Calculated properties

Ba3In2O6 [#139] (under biaxial strain of -1.6% in the (100) plane) was studied in PBEsol (remark: doubtful), where its harmonic mean of the directional hole effective masses equals 0.931 m_e.
Within GFN1-xTB (tight binding), ordered Ge0.1Si0.9 [#160] is found to have a harmonic mean of the directional hole effective masses of 0.288 m_e, a Hill shear modulus of 45.38 GPa, a Hill Young's modulus E_H of 115.2 GPa, a stiffness matrix element C11 of 150.7 GPa and a stiffness matrix element C12 of 53.43 GPa.
Mg2SnSiN4 [#82] (under biaxial strain of +1.5% in the (100) plane) was studied in PBEsol (remark: doubtful), where its harmonic mean of the directional hole effective masses equals 1.078 m_e.
wurtzite InP [P63mc] (+4.5% uniaxial strain along [0001], other dimensions held) was studied in PBEsol (remark: doubtful: the gap is so narrow that the bands may be inverted), where its harmonic mean of the directional hole effective masses equals 0.076 m_e. Measurements on InP (P63mc) find a hole mass of 0.25 m_e (nanostructure, in the basal plane, magneto-photoluminescence up to 29 T).
BaMgF2Br2 [#8] was studied in GLLB-SC (remark: doubtful), where its harmonic mean of the directional hole effective masses equals 1.301 m_e.
Within GFN1-xTB (tight binding), W3MoS8 [Imm2] is found to have a harmonic mean of the directional hole effective masses of 1.015 m_e.
Within vdW-DF-cx, ordered MoS1.5Te0.5 [#44] (at 6 gigapascals) (remark: doubtful: the gap is so narrow that the bands may be inverted) is found to have a harmonic mean of the directional hole effective masses of 2.405 m_e.
β-Si3N4 [P63/m] (at 15 GPa) was studied in rSCAN, where its harmonic mean of the directional hole effective masses equals 0.988 m_e.
A two-dimensional crystal of W3S5Te was studied in PBE, where its harmonic mean of the directional hole effective masses equals 0.471 m_e.
Within rev-vdW-DF2, WMo3O12 [Pm] (+2.4% uniaxial strain along [100], other dimensions held) is found to have a harmonic mean of the directional hole effective masses of 1.847 m_e, a strain energy E_s of 3.386 meV atom⁻¹ and a uniaxial normal stress (compression negative) of 3.697 GPa.
Mg3ZnS3Se [#25] was studied in PBEsol (remark: doubtful), where its harmonic mean of the directional hole effective masses equals 0.597 m_e.
Within LAK, a two-dimensional crystal of ordered Sn0.5Ge0.5Se (biaxial strain ε_∥ = +4.8%) is found to have a harmonic mean of the directional hole effective masses of 0.471 m_e.